Simulation summary

compound, symmetry, system, theory, remark, E_f [eV/atom], experimental value
ZrW2S4Se2, P-3m1, -, HSE06 hybrid DFT, doubtful: it includes the strain energy of another functional's geometry, -0.75, -
Sc4SeS2, R-3m, -, SevenNet-0 (machine-learned potential), -, -1.52, -
Cs4RbAgO2Se, P4/mmm, -, SevenNet-l3i5 (machine-learned potential), -, -0.97, -
Y3FeInS7, P63, -, PET-OMat-S (machine-learned potential), -, -1.43, -
Pt3Ni2CuAl6, Cmmm, -, LAK, doubtful: it includes the strain energy of another functional's geometry, -0.74, -
BaTiO3, I4/m, -, TPSS, doubtful: it includes the strain energy of another functional's geometry, -3.01, "BaTiO3 (P4mm): formation enthalpy = -1660 kJ/mol (298 K, Barin's thermochemical tables)"
CoPd2Cu4, R3m, -, DFT (PBEsol), -, 0.03, -
Ti2VIr2CoAl2, I222, -, DFT (PBEsol), -, -0.69, -
Pt3Te2, R32, -, WC, doubtful: it includes the strain energy of another functional's geometry, -0.25, -
RuFeCo4, Pmmm, -, DFT (PBEsol), -, 0.11, -
Fe7Ni2, P-31m, -, MACE-MPA-0 (machine-learned potential), -, 0.07, -
GaSb2Se, C2/m, started as C2/m, DFT (PBEsol), -, -0.15, -